At the r²SCAN level, orthorhombic C4Si3Ti (space group Pmm2, orthorhombic) (+1% biaxial strain in the (001) plane) shows a static εr of 13.9.
According to PBEsol, monoclinic Br4CaLi2 (space group C2/m, monoclinic) has a static εr of 6.1.
At the LDA level, cubic Be3MgTe4 (space group P-43m, cubic) shows a static εr of 8.7.
When unstrained AlAs (zincblende, F-43m) is measured, the static permittivity is 10.1 (300 K). According to r²SCAN+D4, B3 AlAs (-1% biaxial strain in the (111) plane) has a static εr of 10.0.
According to PBEsol, rhombohedral Al3As2InP2 (space group R3m, rhombohedral) (+2% biaxial strain in the (0001) plane) has a static εr of 12.2.
According to PBEsol, monoclinic LiLu3Na2S6 (space group C2/m, monoclinic) has a static εr of 17.5.
According to PBEsol, monoclinic Ga2Na2O2SSe (space group Pm, monoclinic) (+1% biaxial strain in the (001) plane) has a static εr of 7.5.
In experiments on unstrained TiO2 (anatase, I41/amd), the static permittivity is 30. According to r²SCAN, anatase TiO2 (space group I41/amd) (+4.5% shear strain between [001] and [100]) (remark: doubtful: the differences between the cells may be largely numerical noise or rounding) has a static εr of 46.7.
According to r²SCAN, orthorhombic KLiO (space group Cmce, orthorhombic) (+0.75% shear strain between [100] and [010]) has a static εr of 9.3.
According to r²SCAN, BaAg2TiF8 (space group P2/m) (-1.5% biaxial strain in the (100) plane) has a static εr of 9.8.
At the r²SCAN level, rhombohedral Al2GaIn2N5 (space group R3m, rhombohedral) (+2% uniaxial strain along [1-100], other dimensions held) (remark: doubtful) shows a static εr of 10.7.
At the r²SCAN level, trigonal Ba2F6Zn (space group P-3m1, trigonal) (-1.5% uniaxial strain along [0001]) shows a static εr of 13.1.
According to PBEsol, monoclinic Al4As4GaInP2 (space group Cm, monoclinic) (+1% biaxial strain in the (100) plane) has a static εr of 12.6.
According to r²SCAN, InGaAlP3 (space group Cc) has a static εr of 11.2.
According to PBEsol, trigonal C4Hf2SiTi (space group P3m1, trigonal) (remark: doubtful) has a static εr of 20.8.
In the lab, GeO2 (P42/mnm) shows a static permittivity of 14.5 (single crystal, in the basal plane, infrared reflectance). At the PBEsol level, GeO2 (space group Pa-3) (remark: doubtful) shows a static εr of 19.9.
According to r²SCAN, rhombohedral Be2Mg2Se3Te (space group R3m, rhombohedral) (-2% uniaxial strain along [1-100]) has a static εr of 8.5.
According to r²SCAN, rhombohedral GaO4ScZn (space group R3m, rhombohedral) has a static εr of 14.5.
At the PBEsol level, monoclinic AsBiLu2O8 (space group C2, monoclinic) (on the lattice of Lu2BiSbO8) (remark: doubtful) shows a static εr of 18.2.
According to PBEsol, Sr2CdO3 (space group I4/mmm) (at 4 GPa) (remark: doubtful) has a static εr of 34.7.
In experiments on Ti0.5Si0.5O2 (alloy), the static permittivity is 23 (sol-gel film calcined at 600 C, 0.5 kHz to 13 MHz, approximate). At the r²SCAN level, orthorhombic O4SiTi (space group Cmmm, orthorhombic) (remark: doubtful: two programs disagree under PBEsol) shows a static εr of 61.9.
According to PBEsol, cubic IrLiSnTi (space group F-43m, cubic) (on the lattice of LiHfIrSn) has a static εr of 37.2.
According to r²SCAN, rhombohedral F6LuRh (space group R-3, rhombohedral) has a static εr of 5.7.
According to r²SCAN, rhombohedral La2MgO6Si (space group R-3, rhombohedral) has a static εr of 24.6.
At the PBEsol level, rhombohedral CdPb4STe4 (space group R-3m, rhombohedral) (remark: doubtful) shows a static εr of 130.3.
According to PBEsol, MgZn2In2O6 (space group R3m) (-2% biaxial strain in the (11-20) plane) (remark: doubtful) has a static εr of 13.2.
At the PBEsol level, TlMgScCl6 (space group P312) shows a static εr of 9.4.
At the r²SCAN level, Ca6S5Se (space group C2/m) (at 2 GPa) shows a static εr of 10.4.
According to PBEsol, monoclinic Ba2La2O2SSe2 (space group C2/m, monoclinic) has a static εr of 15.9.
According to PBEsol, orthorhombic MgO4Sc2 (space group Imma, orthorhombic) has a static εr of 13.3.
According to r²SCAN, orthorhombic ClI2Li3 (space group Imm2, orthorhombic) (-1.5% biaxial strain in the (001) plane) has a static εr of 5.0.
At the r²SCAN+D3(BJ)-ATM level, trigonal MgO6Zn5 (space group P-3m1, trigonal) (at 6 GPa) shows a static εr of 17.4.